crystal	symmetry	system	functional	remark	result	measured
tetragonal SrAl<sub>2</sub>Te<sub>4</sub>	I422	(001) biaxial strain, ε = -1.5%	r²SCAN	-	static dielectric constant 10.9	-
rhombohedral C	R-3m	-	vdW-DF3-opt1	doubtful: the k-mesh, or the interpolation on it, may be too coarse; without LO-TO splitting	highest zone-center phonon frequency 1585 cm⁻¹	C (diamond, Fd-3m): highest zone-centre phonon = 1332 cm⁻¹ (single crystal, Raman)
tetragonal W<sub>2</sub>Ti<sub>2</sub>CuAl<sub>3</sub>	P4mm	-	HSE06	-	volume 15.2 Å³ per atom	-
tetragonal LiAgAlGaS<sub>4</sub>	I-4	-	GGA-PBEsol	-	bulk modulus 60 GPa	-
V4AuAlC2	P-6m2	-	PET-OMat-S (machine-learned potential)	-	shear modulus (Hill average) 96.28 GPa; Young's modulus (Hill average) 242.6 GPa; elastic constant C11 301.5 GPa; elastic constant C12 88.51 GPa; elastic constant C13 111.2 GPa; elastic constant C33 291.4 GPa	-
monoclinic ordered PtS<sub>1.5</sub>Se<sub>0.5</sub>	Pm	with the lattice vectors of Sn<sub>2</sub>S<sub>3</sub>Se	optB88-vdW	-	calculated band gap 0.93 eV	-
tetragonal KCd<sub>2</sub>InSe<sub>4</sub>	I-42m	(001) biaxial strain, ε = +1%	r²SCAN	without LO-TO splitting	highest zone-center phonon frequency 219 cm⁻¹	-
tetragonal MoCrN	P4/nmm	with the lattice vectors of NbCrN	GGA-PBEsol	without LO-TO splitting	highest zone-center phonon frequency 549 cm⁻¹	-
alpha′-Ag3In	Pm-3m	+2.25% shear strain between [001] and [110]	HSE06	without LO-TO splitting	highest zone-center phonon frequency 146 cm⁻¹	-
cubic Ru<sub>4</sub>NiPt<sub>3</sub>P<sub>4</sub>	P-43m	-	GGA-PBEsol	-	lowest optical phonon at the zone centre (negative if imaginary) 67.23 cm⁻¹	-
monoclinic WMo<sub>2</sub>S<sub>2</sub>Se<sub>4</sub>	Cm	-1.2% axial strain in the [010] direction	r2SCAN+D3(BJ)	-	lattice constant a 15.93 Å; lattice constant b 3.222 Å; lattice constant c 7.459 Å; density 7.142 g/cm³; mean distance to the nearest neighbour 2.462 Å; shortest distance from Se to its first shell of neighbours 2.510 Å	-
CsRbH2Se2	Pm	-	HSE06	doubtful: it includes the strain energy of another functional's geometry	formation energy -0.78 eV per atom	-
beta-Si<sub>3</sub>N<sub>4</sub>	P6<sub>3</sub>/m	(0001) biaxial strain, ε = +0.5%	r²SCAN	-	lattice constant a 7.644 Å; lattice constant c 2.900 Å; density 3.175 g/cm³; mean distance to the nearest neighbour 1.737 Å; shortest distance from N to its first shell of neighbours 1.736 Å; longest distance from N to its first shell of neighbours 1.741 Å	unstrained Si3N4 (β, P63/m): a = 7.61, c = 2.91 Å, density = 3190 kg/m³, or 3.19 g/cm³ (theoretical pore-free density)
monoclinic TaW<sub>2</sub>Mo	C2/m	-	LDA	doubtful: it includes the strain energy of another functional's geometry	formation energy -0.07 eV per atom	-
monoclinic CsHSe	Pm	-	LDA+SOC	doubtful: it includes the strain energy of another functional's geometry	formation energy -0.77 eV per atom	CsHSe (Pm-3m): formation enthalpy = -36.7 kcal/mol (298 K)
rhombohedral MgAl<sub>2</sub>SiO<sub>6</sub>	R-3	-	r2SCAN+D3(BJ)	-	static dielectric constant 9.3	-
Ti3VCN	Imm2	-	GGA-PBEsol	-	density of states within about 0.2 eV of the Fermi level 0.495 states/eV per atom; shear modulus (Hill average) 109.1 GPa; Young's modulus (Hill average) 274.6 GPa; Drude plasma energy (mean over directions) 2.404 eV; resistivity times mean free path, ρλ (mean over directions) 22.30 10⁻¹⁶ Ω m²; Poisson's ratio (Hill average) 0.258	-
CsScCdBr6	P312	-	HSE06	-	lowest optical phonon at the zone centre (negative if imaginary) 32.77 cm⁻¹	-
CaF2-type NiSi<sub>2</sub>	-	-	MS0	-	volume 13.1 Å³ per atom	volume = 13.17 Å³/atom (diffraction)
tetragonal AgAlTe<sub>2</sub>	P-4m2	-	WC	-	mean electron effective mass 0.09 electron masses	-
tetragonal Zr<sub>3</sub>Sc<sub>3</sub>Ru<sub>2</sub>Pt<sub>4</sub>	I4/mmm	-	r2SCAN+D3(BJ)+SOC	-	volume 17.5 Å³ per atom	-
Ba6Se3TeS2	C2/m	-3% biaxial strain in the (001) plane, other dimensions held	r²SCAN	-	lowest optical phonon at the zone centre (negative if imaginary) 48.26 cm⁻¹; mean electronic relative permittivity 4.923; long-wavelength refractive index (mean over directions) 2.219	-
tetragonal ordered SrS<sub>0.8</sub>Te<sub>0.2</sub>	I4/m	-	BEEF-vdW	doubtful	mean electron effective mass 0.44 electron masses	-
tetragonal ZrNbSi<sub>2</sub>As<sub>2</sub>	P4mm	with the lattice vectors of TiNbSi<sub>2</sub>As<sub>2</sub>	WC	-	density of states within about 0.2 eV of the Fermi level 0.266 states/eV per atom	-
Bi2Se2IBr	Pm	+0.8% uniaxial strain along [001]	rVV10	without LO-TO splitting	highest zone-center phonon frequency 166 cm⁻¹	-
B2PAs	P-4m2	-3.6% uniaxial strain along [100]	GFN1-xTB (tight binding)	-	calculated band gap 1.21 eV	-
NaRhS2	P-3m1	-	HSE06	-	calculated band gap 2.04 eV	-
rhombohedral ScGaCO	R-3m	with the lattice vectors of ScAlCO	GGA-PBEsol	without LO-TO splitting	highest zone-center phonon frequency 676 cm⁻¹	-
Si3Ge11	R3m	-	PET-OMAD-S (machine-learned potential)	without LO-TO splitting	highest zone-center phonon frequency 389 cm⁻¹	-
monoclinic SnCd<sub>3</sub>STe<sub>3</sub>	Pm	-	GGA-PBEsol	-	calculated band gap 0.00 eV	-
Zr2SSeTe2	P3m1	-0.5% uniaxial strain along [11-20]	r2SCAN+D3(BJ)	without LO-TO splitting	highest zone-center phonon frequency 292 cm⁻¹	-
rhombohedral TaO	R-3m	-	r²SCAN	-	lowest optical phonon at the zone centre (negative if imaginary) 190.2 cm⁻¹	-